RbC4O3SF9 (P21/c): theory against experiment

### Volume
| source | value | notes |
|---|---|---|
| r2SCAN+rVV10 | 12.89 Å³/atom | calculated |
| lab | 13.57 Å³/atom | 173 K, diffraction |